Q: What does PBEsol give for AlVC2 (R3m)?
A: The cell volume per atom is 12 Å³ per atom.

Q: What does r²SCAN give for ordered Na2Se0.75S0.25 (Pm-3m) (remark: doubtful: it includes the strain energy of another functional's geometry)?
A: The ΔH_mix relative to Na2S (Fm-3m) and Na2Se (Fm-3m) is 3 meV atom⁻¹.

Q: What does PBE give for the neutral Vac_Ga defect in α-gallium nitride (36-atom cell)?
A: The mean radial displacement of the defect's first coordination shell (positive outward) is 0.198 angstrom and the greatest distance moved by any host atom is 0.214 angstrom.

Q: What does SevenNet-0 (machine-learned potential) give for the neutral Hg_Te defect in Hg2ZnTeS2 (Cm) (30-atom cell, from the pure elements)?
A: The E_f is 1.1 eV.

Task: estimate the r²SCAN result for the La_Mg defect in ordered Mg0.25Cd0.75O (Amm2) (1 in 4).
Answer: unit-cell edge length a 3.610 angstrom, lattice constant b 8.645 angstrom, unit cell dimension c 8.432 angstrom, average distance from the dopant site to its 4 nearest neighbors 2.297 angstrom and change in average atomic volume 3.682 %

Q: What does HSEsol give for the Ta_Zr defect (6-fold site) in Zr2SSe2Te (P3m1) (1 in 8) (remark: doubtful: the step to a band edge, which was taken from another method's bands, may not hold here)?
A: The calculated energy of the lowest unoccupied state relative to the highest occupied state is 0.000 eV.

Task: estimate the PBE result for the (100) surface plane of silica (I41/amd) (7.0 Å film).
Answer: valence band maximum below the vacuum level 7.1 eV
When SiO2 (amorphous) is measured, the ionisation energy is 9.4 eV.

Q: What does PBE0@PBE give for a 2D slab of In6Se5S (Cm) (2 layers) (remark: doubtful)?
A: The valence band maximum below the vacuum level is 6.5 eV.

Task: estimate the PBE+D3 result for a 2D slab of zinc chloride (P42/nmc) (3 layers).
Answer: CBM depth below vacuum 3.7 eV

Q: What does r²SCAN give for the (100) surface plane of ordered PtGe0.5Si0.5 (Pmn21) (7.3 Å film)?
A: The workfunction is 4.9 eV.

Q: What does r²SCAN give for the (110) surface of zinc-blende InP (F-43m) (8.3 Å film) (remark: doubtful: it includes the strain energy of another functional's geometry)?
A: The surface energy σ is 0.7 J m⁻².
In experiments on it, the surface energy is 0.86 J/m² ((110) face, fracture surface energy).

Q: What does PET-OMat-S+D3(BJ) (machine-learned potential) give for Ta substituting for Mo in WMoS2Te2 (P-6m2) (1 in 4)?
A: The ΔE_sub is -1.2 eV.

Q: What does PBEsol give for Li2TaNbO6 (C2) (remark: doubtful: it includes the strain energy of another functional's geometry)?
A: The formation energy from the elements is -2.6 eV atom⁻¹.

Task: estimate the PET-OMat-S (machine-learned potential) result for AgTiGe (P-62m).
Answer: cell volume per atom 17 Å³ per atom

Q: What does HSE06@PBE give for the (11-20) surface plane of lithium arsenide (P6/mmm) (9.0 Å film)?
A: The CBM depth below vacuum is 2.8 eV.

Q: What does PET-OMAD-S (machine-learned potential) give for vacancy-ordered double perovskite cesium tellurium bromide (Fm-3m)?
A: The cell volume per atom is 36 Å³ per atom.
When Cs2TeBr6 (Fm-3m) is measured, the volume is 35.85 Å³/atom (diffraction).

Task: estimate the PBEsol result for In4N3As (Cm).
Answer: formation energy from the elements 0.1 eV atom⁻¹

Q: What does MS2 give for Nb4CN (P21/m)?
A: The density of states within about 0.4 eV of the Fermi energy is 0.414 states/eV per atom.

Task: estimate the vdW-DF-C09 result for the In_Pd defect in palladium thiophosphate (P-3m1) (11.1% In).
Answer: net μ_spin per cell 0.961 Bohr magnetons and maximum spin magnetic moment on a single atom 0.243 Bohr magnetons

Task: estimate the PBEsol result for Al substituting for Hg in Mg2Hg (Pnma) (1 in 8).
Answer: unit-cell edge length a 6.068 angstrom, lattice constant b 4.640 angstrom, unit cell dimension c 8.817 angstrom, average distance from the dopant site to its 10 nearest neighbors 2.989 angstrom and change in average atomic volume 0.041 %

Task: estimate the WC result for the Ti_V defect in LiVF3 (R3c) (25% Ti).
Answer: net μ_spin per cell 11 Bohr magnetons and maximum spin magnetic moment on a single atom 2.603 Bohr magnetons

Q: What does r²SCAN give for the (010) surface plane of monoclinic niobium ditelluride (3.6 Å film) (remark: doubtful: it includes the strain energy of another functional's geometry)?
A: The surface energy σ is 0.4 J m⁻².

Task: estimate the PBE result for the (110) surface plane of B1 aluminum nitride (4.3 Å film).
Answer: CBM depth below vacuum 4.4 eV
Experiment gives AlN (wurtzite, P63mc) an electron affinity of 1.9 eV (298 K).

Q: What does PBE+D3(BJ) give for a 2D slab of WSSe (R3m) (1 layer) (remark: doubtful)?
A: The CBM depth below vacuum is 3.2 eV.

Task: estimate the LDA result for a 2D slab of P-gold(I) bromide (2 layers).
Answer: CBM depth below vacuum 3.7 eV

Task: estimate the rev-vdW-DF2 result for a sheet of Sn2PtSSe5 (Cm) (1 layer) (remark: doubtful).
Answer: CBM depth below vacuum 5.0 eV

Task: estimate the PET-OMAD-S (machine-learned potential) result for SnSi5C2 (Cm).
Answer: lowest zone-center optical phonon frequency (negative if imaginary) 91.65 1/cm

Task: estimate the vdW-DF-cx result for the neutral Se_i defect in ZrTaSnSe6 (P3m1) (36-atom cell).
Answer: density of states within about 0.4 eV of the Fermi energy 0.283 states/eV per atom

Q: What does PBE give for the Ge_In defect in a sheet of ordered In0.25Ga0.75Se (1 in 4)?
A: The calculated largest spacing between adjacent energy levels near the Fermi level is 1.381 eV and the calculated energy of the lowest unoccupied state relative to the highest occupied state is 0.000 eV.

Task: estimate the PBEsol result for the (100) surface of TiSnO4 (Cmmm) (10.0 Å film).
Answer: valence band maximum below the vacuum level 7.5 eV

Task: estimate the PBE result for the (010) surface of ScNbSi2 (Pmn21) (13.9 Å film).
Answer: average nearest-neighbor distance ⟨dNN⟩ 2.517 angstrom, separation of the film's two opposite outermost atomic planes 12.26 angstrom and smallest interatomic separation 2.398 angstrom

Task: estimate the LDA result for the (010) surface of orthorhombic ZnSb (Pbca) (7.8 Å film).
Answer: valence band maximum below the vacuum level 4.8 eV